DFT results

shorted capacitor of wurtzite Al0.67Sc0.33N (0001) on Pt(111) and under Al(111), 8 cation planes thick, ordered alloy with zigzag chains of the rarer cation, fcc Pt and fcc Al strained to fit the film, abrupt single-domain model, polarized toward the top interface by r²SCAN+rVV10 (remark: not checked against measurements) -> polarization along the film normal for the mid-film geometry at zero electric field, with respect to the layered hexagonal structure 101.4 μC/cm², electric flux density D at mid-thickness of the film 99.4 μC/cm², out-of-plane strain εzz in the middle of the film (vs. bulk at the same in-plane lattice constants) -0.4 %, average out-of-plane polar cation–anion displacement in the bulk 0.50 Å
Cu(111) (clean surface), surface Cu atom (bonded to H and 9 Cu, and to Al of the adsorbate; 0.1 Å above the adsorbate-free surface's top heavy atom; one of 2 alike) beside reacted AlH3(NMe3) (split into C3H11AlN (on Cu) and H (on Cu)), adsorbate coverage of 1.14 per nm² by r²SCAN+rVV10 (remark: other products may be lower) -> d_Cu-H 1.63 Å, minimum Cu–Cu bond length 2.48 Å, largest bonded Cu–Cu distance 2.61 Å, Cu–Al bond length to the adsorbate 2.44 Å
hafnon (hafnium silicate), vacancy on the O sublattice (VO), spin-polarized, total moment 1 μB at charge state -1 and 0 μB at charge state -2 by DFT-r2SCAN (remark: one charge is never the lowest (negative U); the spin is unsure; a lower electronic state was found; such energies were too low in their lab check) -> vertical photoionization energy for electron emission from charge state -2 1.51 eV, vertical emission energy for radiative hole capture at charge state -2 4.48 eV
Ag2SrSi2 in #139, (111) single crystal, transport along [1-10], fully diffuse surface scattering (p = 0) by r²SCAN + a Boltzmann size-effect model (remark: not checked against measurements; its bulk resistivity comes from a calculation that missed its lab check) -> square-wire resistivity at 295 K and 5 nm linewidth 45.0 micro-ohm cm, square-wire resistivity at 295 K and 10 nm linewidth 28.4 micro-ohm cm, square-wire resistivity at 295 K and 20 nm linewidth 19.9 micro-ohm cm
a-InGaZnO4 (cooling rate 270 K/ps), O atom (bonded to 1 In, 1 Ga and 1 Zn; 2.85 Å from the defect) at an O vacancy holding one H (charge +1; as H on metal; the missing O was bonded to 2 In and 2 Zn; nearest metals Zn at 1.7 Å, Zn at 2.0 Å, In at 2.1 Å, In at 3.0 Å and In at 3.5 Å) by HSE06 on r²SCAN geometries (remark: such values missed their lab check; a learned potential made the glass) -> electric quadrupole coupling constant C_Q of the O-17 nucleus 5.25 MHz
the gas-phase reaction MoHBr4 → MoBr3 + HBr by transition-state theory on CCSD(T)//PBE0-D3(BJ) (remark: not checked against measurements; the program warned about an electronic state; the products need a change of spin) -> log10(k∞/s⁻¹) at 200 °C 1.1, log10(k∞/s⁻¹) at 300 °C 3.4, log10(k∞/s⁻¹) at 400 °C 5.0
Al(N(CH3)2)Br2* on Al-terminated γ-TiAl(110) by rev-vdW-DF2 (remark: this method missed its lab check) -> adsorption energy (negative values indicate binding) -2.52 eV, formation energy relative to Al(s), HBr(g), CH4(g), NH3(g) and H2(g) -3.04 eV
monoclinic P21/c HfO2 co-doped with Lu (12.5%) and Ta (12.5%) on the cation sublattice, zero external stress, random alloy modelled by one Hf24Lu4Ta4O64 SQS by r²SCAN+rVV10 (remark: not checked against measurements) -> ε∞ (mean) 4.66
RuO4 adsorbed on bare Rh(111), coverage 1.01 per nm², intact by r²SCAN+rVV10 (remark: partly dissociated, with a bond stretched by over 18%; at best metastable, as a reacted form is lower in r2SCAN+rVV10) -> Q_Bader(adsorbate), net -1.58 e, adsorbate-induced work-function shift, Δφ 0.43 eV
hafnium lead carbide MAX phase by DFT-PBEsol -> lattice parameter a 3.3389 Å, lattice parameter c 14.5515 Å [expt.: a = 3.358 Å (powder)]
reaction of [Ti(OH)4(H2O)2] with HCO3⁻ and H⁺ in water to give [Ti(HCO3)(OH)3(H2O)2] and H2O, ligand, in any protonation state: carbonate by DLPNO-CCSD(T)/CBS//B3LYP-D4 plus ωB97M-V/SMD solvation with no outer waters and a literature proton hydration energy (remark: not checked against measurements, and ωB97M-V/SMD's mean absolute error on binding constants is 8.1 log units) -> log10 equilibrium constant (25 °C) 11.1
bare Mo(110) slab, reaction Mo(CO)6 → Mo(CO)5* + CO* at a full inhibitor layer of 1-octanethiol (bound by OctSH → C8H17S* + ½ H2; 5.9 per nm²), less one molecule per cell,, 1.54 nm² slab cell, gas phase at 10 Pa by transition-state theory on optB88-vdW//r²SCAN+rVV10 (remark: not checked against measurements; from a constrained structure, not a true saddle; the final products' energy is unknown; the reference layer relaxed to a lower form; the top may be a constrained point on the way into the layer; with estimated vibrations) -> log₁₀ of the net reaction rate per surface site (s⁻¹) at 150 °C, side reactions ignored -44.8, log₁₀ of the net reaction rate per surface site (s⁻¹) at 250 °C, side reactions ignored -36.3, log₁₀ of the net reaction rate per surface site (s⁻¹) at 350 °C, side reactions ignored -30.5
gas-phase reaction SiH3CH2CHCH2 → CH2CHCH2 + SiH3 by a collision-limit estimate on CCSD(T)//PBE0-D3(BJ) with Lindemann falloff (remark: not checked against measurements; the program warned about an electronic state) -> upper-limit log10 k (k in s⁻¹) at 300 °C with 100 Pa of N2 as bath gas -9.4
gas-phase reaction SiCl2(CH3)2 → C2H6 + SiCl2 by CCSD(T)//PBE0-D3(BJ) (remark: not checked against measurements) -> ΔH_rxn at 298 K 213.5 kJ mol⁻¹
clean (10-10) surface of AlN, surface Al atom (bonded to 3 N, and to Cl of the adsorbate; 0.1 Å below the adsorbate-free surface's top heavy atom) beside intact adsorbed SiMe3Cl, adsorbate coverage of 1.08 per nm² by PBEsol ΔSCF on r²SCAN+rVV10 geometries (remark: its lab check passed, but had no case like this; its calibration, in a metal, may not carry over; at best metastable, as a reacted form is lower) -> binding energy Eb of the aluminum 2p3/2 level with respect to the vacuum level of the surface without adsorbates (calibrated to one measured line) 78.12 eV
amorphous In-Ga-Zn-O (In:Ga:Zn = 5:1:6), O atom (bonded to 1 Ga and 3 Zn; 2.69 Å from the defect) at interstitial H (charge +1; as a hydroxyl; nearest metals Zn at 2.4 Å, Zn at 2.5 Å, In at 2.5 Å, Zn at 2.5 Å and Ga at 2.6 Å) by DFT-r2SCAN (remark: not checked against measurements; a learned potential made the glass; without the cell's charged background, about 0.2 eV higher per unit of positive charge; with the core hole its sign may differ) -> O 1s XPS binding energy shift (initial-state approximation) referenced to the mean of all O sites in the defect-free film 0.27 eV, initial-state O 1s core-level binding energy shift relative to the same atom in the defect-free structure 0.12 eV